As measured, GdHg (Pm-3m) has a volume of 25.72 Å³/atom (diffraction). Calculations on cubic GdHg (space group Pm-3m, No. 221) with DFT (r2SCAN) yield a volume per atom of 26.0 Å^3/atom. With DFT (r2SCAN), we obtain for orthorhombic Ca$_6$Pd$_5$Ag (space group Cmmm, No. 65) a volume per atom of 22.0 Å^3/atom. With DFT (PBEsol), we obtain for monoclinic Ca$_2$Zn$_3$In (space group Cm, No. 8) a volume per atom of 21.6 Å^3/atom. With MACE-MPA-0 (machine-learned potential), we obtain for La2YNi (space group Pnma) a volume per atom of 28.9 Å^3/atom. With EAM (force field), we obtain for tetragonal ZrAgAl (space group I4mm, No. 107) a volume per atom of 19.2 Å^3/atom. Calculations on tetragonal MnFe$_2$B (space group I-4, No. 82) with PET-OMat-S (machine-learned potential) yield a volume per atom of 9.4 Å^3/atom. With DFT (PBEsol), we obtain for triclinic In$_3$Bi$_3$Se$_3$S$_5$ (space group P1, No. 1) a volume per atom of 27.7 Å^3/atom. Calculations on ζ′-Ag$_2$Ga with PET-OMat-S (machine-learned potential) yield a volume per atom of 17.3 Å^3/atom.